PBEsol run on rhombohedral BaPb3 (space group R-3m, no. 166), +1.6% biaxial strain in the (0001) plane finished: density of states within about 0.4 eV of the Fermi level = 0.501 states/eV per atom, energy relative to the unstrained cell = 3.214 meV/atom, mean in-plane stress, positive in tension = 0.998 GPa
MACE-MPA-0 (machine-learned potential) run on trigonal Ag2InGaO4 (space group P312, no. 149) finished: volume = 14 Å³ per atom
LDA run on cubic MgTaRh2 (space group Fm-3m, no. 225) (remark: doubtful: it includes the strain energy of another functional's geometry) finished: formation energy = -0.5 eV per atom
AM05 run on CaLa2MnO6 (space group R-3) finished: magnetic moment = 0.3 μB per atom
SevenNet-l3i5 (machine-learned potential) run on monoclinic CaZn3O4 (space group Cm, no. 8), P1 order with 46% unlike pairs finished: volume = 14 Å³ per atom
r2SCAN run on rhombohedral LiAgC2N2 (space group R-3m, no. 166) finished: density = 3.264 g/cm³, mean distance to the nearest neighbour = 1.494 Å, lattice constant a = 3.338 Å, lattice constant c = 26.38 Å, mean distance from the Li site to its 6 nearest neighbours = 2.269 Å
HSE06 run on CsNbCl6 (space group R-3m) finished: volume = 34 Å³ per atom
MACE-MPA-0 (machine-learned potential) run on trigonal Cu3In2 (space group P-3m1, no. 164) (remark: without LO-TO splitting) finished: highest zone-center phonon = 178 cm⁻¹
SevenNet-0 (machine-learned potential) run on rhombohedral ScSiO (space group R-3m, no. 166) finished: lowest optical phonon at the zone centre (negative if imaginary) = 137.5 cm⁻¹
TASK run on Hf3MoC4 (space group I4/mmm) finished: calculated band gap = 0.0 eV
PBEsol run on monoclinic CrPdAu6 (space group C2/m, no. 12) finished: formation energy = 0.0 eV per atom
HSE06 run on rhombohedral Sc3CrHf3N8 (space group R-3m, no. 166) finished: magnetic moment = 0.2 μB per atom
PBEsol run on tetragonal La2PdCdSb2O2 (space group P-4m2, no. 115), on the lattice of La2PdZnSb2O2 finished: calculated band gap = 0.0 eV
r2SCAN+D3(BJ) run on TaW3S3Se5 (space group P3m1) finished: volume = 20 Å³ per atom
r2SCAN run on Mg5PdIn2 (space group I4/mmm), -1% biaxial strain in the (001) plane (remark: doubtful) finished: density of states within about 0.2 eV of the Fermi level = 0.306 states/eV per atom
PBEsol run on orthorhombic Sc3Ga2Al3P8 (space group Cmm2, no. 35) (remark: doubtful) finished: hole mass (harmonic mean over directions) = 1.191 m_e
PBEsol run on rhombohedral MgSnC2N4 (space group R-3m, no. 166) finished: elastic constant C33 = 252.8 GPa, elastic constant C44 = 12.80 GPa, Poisson's ratio (Hill average) = 0.384, longitudinal speed of sound in a polycrystal = 5.394 km/s, transverse speed of sound in a polycrystal = 2.345 km/s, elastic Debye temperature = 333.8 K
HSE06 run on hexagonal LiNbO2 (space group P6_3/mmc, no. 194), -3.6% uniaxial strain along [11-20], other dimensions held finished: electron effective mass = 1.31 electron masses
BLYP run on tetragonal Tl2ZnF4 (space group I4/mmm, no. 139) finished: electron effective mass = 0.52 electron masses
TASK run on triclinic PdS2Br6 (space group P-1, no. 2) (remark: doubtful) finished: hole mass (harmonic mean over directions) = 1.666 m_e
PBEsol run on Pb2Mg2SSe3 (space group P4mm) finished: calculated smallest direct gap = 0.908 eV
r2SCAN run on orthorhombic Mn5Pt (space group Cmmm, no. 65) finished: density = 8.922 g/cm³, mean distance to the nearest neighbour = 2.725 Å, lattice constant a = 3.888 Å, lattice constant b = 11.55 Å, lattice constant c = 3.895 Å, mean distance from the Pt site to its 12 nearest neighbours = 2.739 Å
PBEsol run on Mn3Zn11 (space group Immm), -1% biaxial strain in the (001) plane finished: longest distance from Zn to its first shell of neighbours = 2.813 Å, strain normal to the (001) plane = 0.586 %
evGW@r2SCAN run on beta-InSe (space group P63/mmc), +2% uniaxial strain along [0001] finished: calculated smallest direct gap = 1.721 eV; vs experimental value: InSe (P63/mmc): band gap 1.34 eV (as the energy of the lowest free exciton, at 17 K, by optical absorption, on a single crystal)